DFT-PBE predicts that thallium fluorosilicate (Tl2SiF6) (Fm-3m, No. 225) has a calculated widest DOS gap near the Fermi level EF of 4.802 eV and a calculated E_LUMO − E_HOMO of 4.802 eV.

DFT (LDA) gives B1 indium mononitride (remark: doubtful: it includes the strain energy of another functional's geometry) an E_f of 0.02 eV per atom. In experiments on InN (P63mc), the formation enthalpy is -4.8 kcal/mol (298 K).

MACE-MPA-0 (machine-learned potential) predicts that the (10-11) face of corundum-type dititanium trioxide (6.3 Å thick) has a surface energy γ of 1.26 J/m^2.

rev-vdW-DF2 gives Mo2SSeTe2 (P3m1) a unit-cell parameter a of 3.383 Å and a c of 13.28 Å.

DFT-r2SCAN predicts that ordered Sn0.0625Si0.4375Ge0.5 (F-43m, No. 216) has a Voigt–Reuss–Hill shear modulus of 58.72 GPa, a VRH-averaged elastic modulus E of 141.2 GPa, an elastic stiffness c11 of 138.6 GPa, an elastic stiffness c12 of 49.49 GPa, an elastic stiffness c44 of 70.66 GPa and a νH of 0.203.

rev-vdW-DF2 gives MnP2GeSe6 (C2, No. 5) an E_f of -0.17 eV per atom.

r2SCAN+rVV10 gives a sheet of TiSeTe (P3m1) (1 layer) (remark: doubtful) a work function of 4.84 eV.

DFT-PBEsol gives a neutral tellurium antisite on the tungsten site (next to 3 Se and 3 Te) in ordered WSe1.5Te0.5 (P3m1, No. 156) (24-site supercell) a calculated E_LUMO − E_HOMO of 0.000 eV.

rev-vdW-DF2 predicts that a neutral oxygen self-interstitial in chromium(III) oxide chloride (CrOCl) (Pmmn, No. 59) (24-site supercell, all Δμ = 0 relative to the elemental phases) has a defect formation energy of 0.36 eV.

DFT-PBE gives the (100) face of rutile-type zirconium(IV) oxide (P4_2/mnm, No. 136) (9.8 Å thick) a conduction band minimum below the vacuum level of 3.63 eV. In experiments on ZrO2 (phase not stated), the electron affinity is 2.4 eV.

DFT (LDA) predicts that lead substituting for lithium in lithium bisulfide (LiHS) (Ama2, No. 40) (on 1 of 16 sublattice sites) has a total spin magnetic moment of the cell of 1 μB and a largest on-site spin moment of 0.220 μB.

HSE06@PBE gives a sheet of Mo2Se3Te (Cm) (2 layers) a calculated bandgap energy of 1.42 eV. Experiment gives Mo2Se3Te (alloy, P63/mmc) an optical gap of 1.42 eV (1 layer, photoluminescence peak).

DFT-PBE predicts that an isolated sheet of SnGeSb4Se8 has a calculated bandgap energy of 0.33 eV.

SevenNet-l3i5 (machine-learned potential) predicts that ordered RuP0.5As0.5 (Pmc2_1, No. 26) has a Voigt–Reuss–Hill shear modulus of 41.29 GPa and a VRH-averaged elastic modulus E of 113.0 GPa.

DFT-r2SCAN gives a sheet of alpha-PtO2 (P-3m1) (5 layers) a calculated bandgap energy of 1.64 eV. In the lab, PtO2 (P-3m1) shows a band gap of 1.3 eV (film, optical).

MACE-MPA-0 (machine-learned potential) gives the neutral zirconium vacancy in Cr3Si-type Zr3Hg (32-atom supercell, Hg-rich conditions) a defect formation energy of 1.75 eV.

HSE06@PBE predicts that a sheet of BiSb3Se3Te3 (Pm) (1 layer) has a calculated bandgap energy of 1.03 eV.

DFT-r2SCAN gives the (010) surface of orthorhombic PtSi (Pnma) (5.4 Å film) a D(E) averaged from about 0.4 eV below to about 0.4 eV above EF of 0.401 states/eV per atom.

WC gives a neutral Si interstitial in SnSiGe2 (P-4m2) (32-atom cell) a calculated E_LUMO − E_HOMO of 0.000 eV.

DFT-r2SCAN predicts that W substituting for Ta in Ta3VZr4C4N4 (P3m1) (1 in 6) has a D(E) averaged from about 0.4 eV below to about 0.4 eV above EF of 0.561 states/eV per atom.

WC gives HfZrSi2 (P21/m) a D(E) averaged from about 0.2 eV below to about 0.2 eV above EF of 0.245 states/eV per atom.

DFT (LDA) predicts that an isolated sheet of Ta2PdS6 (tantalum palladium sulfide) (C2/m, No. 12) (1 monolayer) has a work function of 5.81 eV.

DFT-r2SCAN predicts that the (11-20) face of NaBeAs (sodium beryllium arsenide) (P6_3/mmc, No. 194) (5.7 Å thick) has a VBM depth below vacuum of 4.67 eV.

DFT (LDA) predicts that a neutral Au-on-In antisite (4-fold site) in RbAu4In6 (P-6m2) (33-atom cell, from the pure elements) (remark: doubtful: it includes the strain energy of another functional's geometry) has a defect formation energy of 0.63 eV.

DFT-r2SCAN gives the (100) face of GaAlTeO6 (P-42_1m, No. 113) (4.6 Å thick) a VBM depth below vacuum of 8.41 eV.

DFT-PBEsol predicts that ordered Sc0.5In0.5N (C2/m, No. 12) has an E_f of -0.90 eV per atom.

HSE06@PBE predicts that an isolated sheet of ordered W0.5Mo0.5O3 (Pmn2_1, No. 31) (2L) has a conduction band minimum below the vacuum level of 7.15 eV.

DFT-PBEsol gives an isolated sheet of ordered GaTe0.5Se0.5 (remark: doubtful) a VBM depth below vacuum of 5.23 eV.

PET-OMat-S (machine-learned potential) predicts that Na3Au (Fm-3m) has a cell volume per atom of 25.1 Å3/atom.

MEAM (force field) gives the (110) face of fcc cobalt metal (8.7 Å thick) a surface energy γ of 2.09 J/m^2. Measurements on Co (Fm-3m) find a mean surface energy of 1.95 J/m² (solid at melting point).

DFT-PBE predicts that ullmannite nickel antimonide sulfide has a D(E) averaged from about 0.4 eV below to about 0.4 eV above EF of 0.459 states/eV per atom.

DFT-PBEsol predicts that the (11-20) face of CaAgGaSb2 (calcium silver gallium antimonide) (P3m1, No. 156) (4.5 Å thick) has a VBM depth below vacuum of 4.63 eV.